Simulation summary

Task: estimate the DFT (PBE) result for monoclinic scandium carbodiimide (space group C2/m, monoclinic).
Answer: volume 13.9 Å³ per atom

Q: What does r2SCAN+U give for monoclinic Fe1 Ni1 O6 Y2 (space group P21/c, monoclinic)?
A: The volume is 11.0 Å³ per atom.

Q: What does r2SCAN+U give for tetragonal La2 Mn7 O10 (space group I-4m2, tetragonal)?
A: The volume is 14.0 Å³ per atom.

Measurements on Nb2CS2 (P-3m1) find a volume of 15.82 Å³/atom (diffraction).
Task: estimate the DFT (PBE) result for Nb2CS2 (space group P63/mmc).
Answer: volume 18.4 Å³ per atom

Q: What does r2SCAN meta-GGA give for hexagonal Ba1 Be1 Ge1 (space group P63/mmc, hexagonal)?
A: The volume is 24.9 Å³ per atom.

Q: What does HSE06 hybrid DFT give for rhombohedral Cu3 Na1 Te2 (space group R-3m, rhombohedral)?
A: The volume is 21.1 Å³ per atom.

Q: What does r2SCAN meta-GGA give for tetragonal Au1 C2 K1 (space group P4/mmm, tetragonal)?
A: The volume is 23.5 Å³ per atom.

In the lab, Pt3 Ti1 (P-3m1) shows a volume of 14.61 Å³/atom (diffraction).
Task: estimate the DFT (PBE) result for hexagonal Pt3 Ti1 (space group P63/mmc, hexagonal).
Answer: volume 15.4 Å³ per atom

Measurements on Ce1 Ga6 (P4/nbm) find a volume of 20.07 Å³/atom (diffraction).
Task: estimate the r2SCAN meta-GGA result for tetragonal Ce1 Ga6 (space group P4/nbm, tetragonal).
Answer: volume 19.9 Å³ per atom

Q: What does r2SCAN meta-GGA give for hexagonal Bi1 Mn3 Sb2 (space group P63/mmc, hexagonal)?
A: The volume is 22.5 Å³ per atom.

Task: estimate the r2SCAN+U result for rhombohedral Cs1 F6 Fe1 Li2 (space group R-3m, rhombohedral).
Answer: volume 14.4 Å³ per atom

Q: What does DFT (PBE) give for RbTaF6 (space group R-3m)?
A: The volume is 18.7 Å³ per atom.

Task: estimate the r2SCAN+rVV10 result for monoclinic Te5 Tl2 (space group C2/m, monoclinic).
Answer: volume 35.0 Å³ per atom

Q: What does HSE06 hybrid DFT give for sulvanite Cu3NbSe4 (space group P-43m)?
A: The volume is 23.6 Å³ per atom.

Task: estimate the r2SCAN+U result for orthorhombic F6 In1 K1 Ni1 (space group Pna21, orthorhombic).
Answer: volume 14.6 Å³ per atom

Q: What does r2SCAN+rVV10 give for rhombohedral K1 Na1 Sc2 Te4 (space group R-3m, rhombohedral)?
A: The volume is 30.2 Å³ per atom.

Task: estimate the DFT (PBE) result for orthorhombic Ba1 Ca1 Sn1 (space group Pnma, orthorhombic).
Answer: volume 38.4 Å³ per atom

Q: What does r2SCAN+rVV10 give for Ti5Sn2S12 (space group C2/m)?
A: The volume is 21.6 Å³ per atom.

Measurements on O6 V2 W1 (P42/mnm) find a volume of 10.55 Å³/atom (diffraction).
Task: estimate the r2SCAN+rVV10 result for trigonal O6 V2 W1 (space group P-31m, trigonal).
Answer: volume 10.1 Å³ per atom

Q: What does r2SCAN meta-GGA give for trigonal B5 C1 Hf2 Sc2 (space group P-3m1, trigonal)?
A: The volume is 11.3 Å³ per atom.

Q: What does r2SCAN meta-GGA give for tetragonal Na1 Ni2 Se2 (space group I4/mmm, tetragonal)?
A: The volume is 18.4 Å³ per atom.

Task: estimate the r2SCAN+U+rVV10 result for monoclinic nickel trihydroxide (space group C2, monoclinic).
Answer: volume 7.3 Å³ per atom

In the lab, LiSbO3 (Pnna) shows a volume of 10.78 Å³/atom (diffraction).
Q: What does r2SCAN+U give for monoclinic lithium metaantimonate (space group C2/m, monoclinic)?
A: The volume is 11.6 Å³ per atom.

Q: What does r2SCAN meta-GGA give for orthorhombic ordered W0.5Mo0.5Te2 (space group Pmn21, orthorhombic)?
A: The volume is 27.7 Å³ per atom.

Task: estimate the DFT (PBE) result for NbV2Co3Sb3 (space group Imm2).
Answer: volume 17.0 Å³ per atom

Q: What does r2SCAN+U give for Ra3Mn4O9 (space group P-6m2)?
A: The volume is 14.0 Å³ per atom.

Task: estimate the r2SCAN meta-GGA result for Rb3CaAsI2 (space group R3m).
Answer: volume 44.5 Å³ per atom

Q: What does r2SCAN meta-GGA give for tetragonal As2 Cu1 Ga1 Li2 (space group I-42d, tetragonal)?
A: The volume is 16.6 Å³ per atom.

Task: estimate the r2SCAN meta-GGA result for tetragonal Gd2 Sc1 Si2 (space group P4/mbm, tetragonal).
Answer: volume 22.7 Å³ per atom

Q: What does r2SCAN+U give for MgVSiO4 (space group Imma)?
A: The volume is 9.7 Å³ per atom.

Task: estimate the r2SCAN meta-GGA result for Pa2USi (space group I4/mcm).
Answer: volume 21.0 Å³ per atom

When LiPb (Pm-3m) is measured, the volume is 21.84 Å³/atom (diffraction).
Task: estimate the DFT (PBE) result for beta-LiPb (space group Pm-3m).
Answer: volume 22.8 Å³ per atom